DFT results

1. monoclinic Sn$_2$Hg$_2$SeTe$_3$ (space group C2/m, monoclinic): PET-MAD-S 1.6 (machine-learned potential) bulk modulus 44 GPa
2. orthorhombic Se (space group C222$_1$, orthorhombic): HSE12 calculated smallest direct gap 2.302 eV, hole mass (harmonic mean over directions) 0.851 m_e [expt.: Se (P3221): smallest direct gap 1.95 eV (at an unstated temperature); Se (trigonal, P3121): hole mass 1.4 m_e (density-of-states)]
3. tetragonal Y$_3$Rh$_2$Pt (space group P4/mmm, tetragonal): hybrid DFT (HSE06) elastic constant C11 99.57 GPa, elastic constant C12 138.4 GPa, elastic constant C13 112.8 GPa, elastic constant C33 116.1 GPa, elastic constant C44 36.22 GPa
4. C16H8F6O6S2 (space group P-1): HSE06+D3 calculated band gap 2.7 eV